Ca4Hf4O11 (calcium hafnium oxide) (space group Pm) | DFT-r2SCAN | highest phonon frequency 791 cm-1 | mean phonon frequency 308 cm-1 | Debye temperature of the mean phonon frequency 591 K | widest phonon gap 39 cm-1 | zero point energy 57.3 meV/atom | isochoric specific heat at 298 K 0.367 J/(g K)
Sc6TeO12 (space group R-3) | DFT-r2SCAN | highest phonon frequency 767 cm-1 | highest longitudinal phonon frequency at gamma 767 cm-1 | mean phonon frequency 387 cm-1 | Debye temperature of the mean phonon frequency 742 K | widest phonon gap 11 cm-1 | zero point energy 71.9 meV/atom
fergusonite YNbO4 (space group C2/c) | DFT-r2SCAN | highest phonon frequency 844 cm-1 | highest longitudinal phonon frequency at gamma 844 cm-1 | mean phonon frequency 368 cm-1 | Debye temperature of the mean phonon frequency 707 K | widest phonon gap 41 cm-1 | zero point energy 68.5 meV/atom
lacunar spinel GeV4S8 | DFT-r2SCAN (remark: may be too low, without LO-TO splitting) | highest phonon frequency 434 cm-1
Al11O15N (space group P1) | DFT-r2SCAN | highest phonon frequency 980 cm-1 | highest longitudinal phonon frequency at gamma 980 cm-1 | mean phonon frequency 499 cm-1 | Debye temperature of the mean phonon frequency 958 K | widest phonon gap 0 cm-1 | zero point energy 92.9 meV/atom
LaNi2P2 (lanthanum nickel phosphide) (space group I4/mmm) | DFT-r2SCAN | highest phonon frequency 341 cm-1 | mean phonon frequency 193 cm-1 | Debye temperature of the mean phonon frequency 370 K | widest phonon gap 54 cm-1 | zero point energy 35.9 meV/atom | isochoric specific heat at 298 K 0.360 J/(g K); vs experiment: Debye temperature 426 K (ThCr2Si2-type body-centred tetragonal, ceramic, calorimetric, low-temperature heat capacity)
Co2MnSe4 (space group C2/m) | DFT-r2SCAN | highest phonon frequency 264 cm-1 | mean phonon frequency 171 cm-1 | Debye temperature of the mean phonon frequency 328 K | widest phonon gap 0 cm-1 | zero point energy 31.8 meV/atom | isochoric specific heat at 298 K 0.336 J/(g K)
Ca4Se3S (space group P4/mmm) | r2SCAN+rVV10 | highest phonon frequency 313 cm-1 | highest longitudinal phonon frequency at gamma 313 cm-1 | mean phonon frequency 166 cm-1 | Debye temperature of the mean phonon frequency 318 K | widest phonon gap 0 cm-1 | zero point energy 30.9 meV/atom
SrCaCoF7 (strontium calcium cobalt fluoride) (space group Pnma) | r2SCAN+U | highest phonon frequency 617 cm-1 | highest longitudinal phonon frequency at gamma 617 cm-1 | mean phonon frequency 256 cm-1 | Debye temperature of the mean phonon frequency 491 K | widest phonon gap 6 cm-1 | zero point energy 47.6 meV/atom
Ni-Pt compound Ni4Pt (space group I4/m) | DFT-r2SCAN | highest phonon frequency 273 cm-1 | mean phonon frequency 185 cm-1 | Debye temperature of the mean phonon frequency 355 K | widest phonon gap 0 cm-1 | zero point energy 34.4 meV/atom | isochoric specific heat at 298 K 0.270 J/(g K)
Ba2SrFe2O6 (barium strontium iron oxide) (space group I4/mmm) | r2SCAN+U | highest phonon frequency 628 cm-1 | highest longitudinal phonon frequency at gamma 611 cm-1 | mean phonon frequency 274 cm-1 | Debye temperature of the mean phonon frequency 526 K | widest phonon gap 0 cm-1 | zero point energy 51.0 meV/atom
ZnInGaSe4 (zinc indium gallium selenide) (space group I-4) | r2SCAN+rVV10 | highest phonon frequency 270 cm-1 | highest longitudinal phonon frequency at gamma 270 cm-1 | mean phonon frequency 151 cm-1 | Debye temperature of the mean phonon frequency 289 K | widest phonon gap 17 cm-1 | zero point energy 28.0 meV/atom
C6H4Cl2CuN2S (space group P21/m) | r2SCAN+rVV10 | highest phonon frequency 3233 cm-1 | mean phonon frequency 876 cm-1 | Debye temperature of the mean phonon frequency 1680 K | widest phonon gap 1545 cm-1 | zero point energy 162.9 meV/atom | isochoric specific heat at 298 K 0.720 J/(g K)
Hg3ZrSe2Cl6 (space group P21/c) | r2SCAN+rVV10 | highest phonon frequency 333 cm-1 | highest longitudinal phonon frequency at gamma 333 cm-1 | mean phonon frequency 137 cm-1 | Debye temperature of the mean phonon frequency 264 K | widest phonon gap 30 cm-1 | zero point energy 25.6 meV/atom
SnCl2·2H2O (space group P21/c) | r2SCAN+rVV10 | highest phonon frequency 3643 cm-1 | highest longitudinal phonon frequency at gamma 3643 cm-1 | mean phonon frequency 877 cm-1 | Debye temperature of the mean phonon frequency 1682 K | widest phonon gap 1323 cm-1 | zero point energy 163.0 meV/atom
BaSnSi2O6 (space group Cmcm) | DFT-r2SCAN | highest phonon frequency 1193 cm-1 | highest longitudinal phonon frequency at gamma 1193 cm-1 | mean phonon frequency 429 cm-1 | Debye temperature of the mean phonon frequency 823 K | widest phonon gap 84 cm-1 | zero point energy 79.8 meV/atom
TlAgThSe3 (space group Cmcm) | r2SCAN+rVV10 | highest phonon frequency 198 cm-1 | highest longitudinal phonon frequency at gamma 198 cm-1 | mean phonon frequency 103 cm-1 | Debye temperature of the mean phonon frequency 198 K | widest phonon gap 17 cm-1 | zero point energy 19.2 meV/atom
SrPdP (strontium palladium phosphide) (space group P63/mmc) | DFT-r2SCAN | highest phonon frequency 307 cm-1 | mean phonon frequency 152 cm-1 | Debye temperature of the mean phonon frequency 292 K | widest phonon gap 109 cm-1 | zero point energy 28.3 meV/atom | isochoric specific heat at 298 K 0.314 J/(g K)
Bi5Al3Br12 (bismuth aluminum bromide) (space group R-3c) | r2SCAN+rVV10 | highest phonon frequency 423 cm-1 | highest longitudinal phonon frequency at gamma 423 cm-1
SrMg2N2 (space group P-3m1) | DFT-r2SCAN | highest phonon frequency 604 cm-1 | highest longitudinal phonon frequency at gamma 604 cm-1 | mean phonon frequency 322 cm-1 | Debye temperature of the mean phonon frequency 617 K | widest phonon gap 0 cm-1 | zero point energy 59.8 meV/atom
Ba5Ru2O9Cl2 (space group P63/mmc) | DFT-r2SCAN | highest phonon frequency 765 cm-1 | mean phonon frequency 258 cm-1 | Debye temperature of the mean phonon frequency 495 K | widest phonon gap 28 cm-1 | zero point energy 48.0 meV/atom | isochoric specific heat at 298 K 0.345 J/(g K)
MgPtAsO6 (space group P-31c) | DFT-r2SCAN (remark: may be too low, without LO-TO splitting) | highest phonon frequency 714 cm-1
Cs2(N3)Br (space group P4/mbm) | r2SCAN+rVV10 | highest phonon frequency 2125 cm-1 | highest longitudinal phonon frequency at gamma 2125 cm-1 | mean phonon frequency 336 cm-1 | Debye temperature of the mean phonon frequency 645 K | widest phonon gap 736 cm-1 | zero point energy 62.5 meV/atom
cotunnite HfO2 (space group Pnma) | DFT-r2SCAN | highest phonon frequency 708 cm-1 | mean phonon frequency 376 cm-1 | Debye temperature of the mean phonon frequency 722 K | widest phonon gap 0 cm-1 | zero point energy 70.0 meV/atom | isochoric specific heat at 298 K 0.264 J/(g K); vs experiment: HfO2 (P21/c): Debye temperature 484 K (polycrystal, from elastic constants, from sonic-resonance elastic moduli)
K3Ca2UO6 (space group C2/m) | r2SCAN+U | highest phonon frequency 622 cm-1 | mean phonon frequency 262 cm-1 | Debye temperature of the mean phonon frequency 503 K | widest phonon gap 46 cm-1 | zero point energy 48.8 meV/atom | isochoric specific heat at 298 K 0.484 J/(g K)
MgCdSe2 (magnesium cadmium selenide) (space group Cm) | r2SCAN+rVV10 | highest phonon frequency 320 cm-1 | highest longitudinal phonon frequency at gamma 320 cm-1 | mean phonon frequency 158 cm-1 | Debye temperature of the mean phonon frequency 304 K | widest phonon gap 73 cm-1 | zero point energy 29.4 meV/atom
CsMn4Cl9 (cesium manganese chloride) (space group I41/a) | r2SCAN+U+rVV10 | highest phonon frequency 286 cm-1 | highest longitudinal phonon frequency at gamma 286 cm-1 | mean phonon frequency 153 cm-1 | Debye temperature of the mean phonon frequency 293 K | widest phonon gap 0 cm-1 | zero point energy 28.4 meV/atom
HgBeTe2 (space group I-42d) | r2SCAN+rVV10 | highest phonon frequency 458 cm-1 | mean phonon frequency 177 cm-1 | Debye temperature of the mean phonon frequency 340 K | widest phonon gap 242 cm-1 | zero point energy 33.0 meV/atom | isochoric specific heat at 298 K 0.196 J/(g K)
LiSrP (lithium strontium phosphide) (space group P63/mmc) | DFT-r2SCAN | highest phonon frequency 447 cm-1 | highest longitudinal phonon frequency at gamma 447 cm-1 | mean phonon frequency 221 cm-1 | Debye temperature of the mean phonon frequency 424 K | widest phonon gap 91 cm-1 | zero point energy 41.1 meV/atom
Ba3Rh2MoO9 (barium rhodium molybdenum oxide) (space group P63/mmc) | DFT-r2SCAN | highest phonon frequency 777 cm-1 | mean phonon frequency 323 cm-1 | Debye temperature of the mean phonon frequency 619 K | widest phonon gap 37 cm-1 | zero point energy 60.1 meV/atom | isochoric specific heat at 298 K 0.346 J/(g K)
VSb(PO4)2 (space group P21/m) | r2SCAN+U | highest phonon frequency 1295 cm-1 | highest longitudinal phonon frequency at gamma 1293 cm-1 | mean phonon frequency 478 cm-1 | Debye temperature of the mean phonon frequency 917 K | widest phonon gap 175 cm-1 | zero point energy 88.9 meV/atom
RbCoCl3 (rubidium cobalt chloride) (space group P63/mmc) | r2SCAN+U+rVV10 | highest phonon frequency 290 cm-1 | mean phonon frequency 143 cm-1 | Debye temperature of the mean phonon frequency 274 K | widest phonon gap 0 cm-1 | zero point energy 26.6 meV/atom | isochoric specific heat at 298 K 0.474 J/(g K)